Calculations on Ba8Sr3CaN4Bi4 in I4/mmm with SevenNet-0 (machine-learned potential) yield a mean atomic volume of 33.2 A^3/atom.
Calculations on Cd2Zn2Te3S in Cm with PET-MAD-S 1.6+D3(BJ) (machine-learned potential) yield a mean atomic volume of 28.7 A^3/atom.
Calculations on Be3ZnCd2Se3Te3 in P31m with PET-MAD-S 1.6+D3(BJ) (machine-learned potential) yield a mean atomic volume of 24.1 A^3/atom.
With r2SCAN, we obtain for Sr2SbSnP in P21/m a mean atomic volume of 33.7 A^3/atom.
Calculations on Sr4Mn3ReSi4 in I-42m with PBEsol yield a mean atomic volume of 23.2 A^3/atom.
Calculations on SrTiSb2 in R-3m with PET-OMAD-S (machine-learned potential) yield a mean atomic volume of 27.3 A^3/atom.
Calculations on MnGe2 in I4/mcm with r2SCAN yield a mean atomic volume of 15.0 A^3/atom.
Calculations on Ti6In2N in Fm-3m with PET-OMat-S (machine-learned potential) yield a mean atomic volume of 16.3 A^3/atom.
Calculations on MgHgZnTe3 in Cm with r2SCAN+D4 yield a mean atomic volume of 32.1 A^3/atom.
With PET-OMat-S (machine-learned potential), we obtain for Cs4Cu3NiAs4 in P1 a mean atomic volume of 31.6 A^3/atom.
Calculations on In3Al2PSb4 in R3m with PET-MAD-S 1.6 (machine-learned potential) yield a mean atomic volume of 30.7 A^3/atom.
With PET-MAD-S 1.6+D3(BJ) (machine-learned potential), we obtain for TeBiCl in Cmc21 a mean atomic volume of 32.8 A^3/atom.
Calculations on MgSbSe2I in C2/m with HSE06 yield a mean atomic volume of 28.3 A^3/atom.
Calculations on AgIn8 in I4/mmm with r2SCAN yield a mean atomic volume of 24.9 A^3/atom.
Calculations on HgSiO3 in R-3c with TM yield a mean atomic volume of 9.6 A^3/atom.
Measurements on TiSe2 (P-3m1) find a volume of 21.60 Å³/atom (diffraction). Calculations on titanium diselenide in Pca21 with r2SCAN yield a mean atomic volume of 20.5 A^3/atom.
When ZnWO4 (P2/c) is measured, the volume is 11.07 Å³/atom (293 K, diffraction). Calculations on zinc tungstate in P2/c with HSE06 yield a mean atomic volume of 11.1 A^3/atom.
With LDA, we obtain for GeSc2Te4 in I-4m2 a mean atomic volume of 27.3 A^3/atom.
Calculations on CoCuInBi in Pmc21 with MACE-MPA-0 (machine-learned potential) yield a mean atomic volume of 18.5 A^3/atom.
Calculations on Nb4NiAs in P4/mcc with MACE-MPA-0 (machine-learned potential) yield a mean atomic volume of 16.5 A^3/atom.
With PBEsol, we obtain for In3Ga3N3PAs2 in P1 a mean atomic volume of 18.4 A^3/atom.
With AM05, we obtain for Ta4ReWMn2 in Pmm2 a mean atomic volume of 15.1 A^3/atom.
Calculations on MgCd3Hf4Bi4 in Amm2 with PBEsol yield a mean atomic volume of 23.9 A^3/atom.
As measured, Pb2OF2 (P42/nmc) has a volume of 19.02 Å³/atom (diffraction). Calculations on Pb2OF2 in P42/nmc with HSE06 yield a mean atomic volume of 19.9 A^3/atom.